BaPtGaPbGe (space group Aem2) by r2SCAN meta-GGA → bulk modulus 65 GPa
zinc telluride (ZnTe) (space group F-43m), Sc_Zn center, sublattice concentration 1/16 by HSE06 hybrid DFT → calculated widest gap near the Fermi level 1.965 eV, calculated gap between filled and empty levels 0.164 eV, net spin moment of the cell 1 μB, largest spin moment on one atom 0.650 μB; vs measured: undoped ZnTe (F-43m): band gap = 2.39 eV (2 K)
iridium oxide (IrO2) (space group Pa-3), Cd_Ir center, dopant: Cd, 12.5% by DFT (PBEsol) → density of states within about 0.4 eV of the Fermi level 0.597 states/eV per atom
La8AsP3Te4 (space group R-3m), As_Te[0] center (site 2 of 2), 32-atom cell, μi = μi(pure element) by SevenNet-0 (machine-learned potential) → defect formation energy 0.4 eV
Al4Pd3Ir (space group R3), Ag_Ir center, sublattice concentration 1/4 by r2SCAN meta-GGA → substitution energy 1.3 eV
ordered Rb2S0.5Se0.5 (space group P4/mmm), (101) slab, film thickness 13.5 Å by r2SCAN+D3(BJ) → ionization energy 3.1 eV
PtRh5Cr6 (space group Immm), (001) slab, film thickness 11.2 Å by r2SCAN meta-GGA (remark: doubtful) → work function 4.6 eV
Sr2Pd3InSn4 (space group P-4m2), neutral Sn vacancy (site 3 of 3), 30-atom cell by r2SCAN meta-GGA → density of states within about 0.4 eV of the Fermi level 0.457 states/eV per atom
Pd3VTi4 (space group P4/mmm), (110) slab, film thickness 6.1 Å by PET-OMat-S (machine-learned potential) → surface energy 1.7 J/m2
ordered SnS0.75Se1.25 (space group P3m1), P_Se center (site 2 of 5), sublattice concentration 1/15 by r2SCAN+D3(BJ) (remark: doubtful) → substitution energy 2.1 eV
ordered TaW0.2Mo0.8 (space group P4/mmm) by HSE06 hybrid DFT (remark: doubtful: it includes the strain energy of another functional's geometry) → energy of formation -0.2 eV/atom
V3SrO7 (space group Pmmn), Sn_V center (10-fold site), sublattice concentration 1/12 by DFT (PBEsol) → net spin moment of the cell 11 μB, largest spin moment on one atom 0.735 μB
PtAgCu2 (space group P4/mmm), (110) surface, 3.9 Å film by r2SCAN meta-GGA (remark: doubtful) → work function 5.0 eV
rock-salt barium oxide (space group Fm-3m) by DD-r2SCANH → calculated widest gap near the Fermi level 4.332 eV, calculated gap between filled and empty levels 4.332 eV; vs measured: band gap = 3.9 eV
Pt6MnTi5 (space group Immm), (001) slab, film thickness 17.6 Å by DFT (PBEsol) → net moment 0.2 μB/atom
Bi4S2TeSeCl4 (space group Cm) by r2SCAN meta-GGA (remark: doubtful: it includes the strain energy of another functional's geometry) → energy of formation -0.7 eV/atom